Task: estimate the SCAN0 result for Cu<sub>2</sub>CdGeS<sub>4</sub> in Aem2.
Answer: theoretical band gap 2.31 eV
Measurements on Cu2CdGeS4 (orthorhombic wurtzite-like, Pmn21) find a band gap of 2.05 eV (quoted from earlier experiment).

Q: What does HSE06 hybrid DFT give for TaNi intermetallic in Pm-3m?
A: The theoretical band gap is 0.00 eV.

Q: What does AM05 give for Ir<sub>2</sub>CoNiAl<sub>4</sub> intermetallic in P4mm?
A: The theoretical band gap is 0.00 eV.

Task: estimate the HSE03 result for Mn<sub>2</sub>FeCo intermetallic in Imm2.
Answer: theoretical band gap 0.00 eV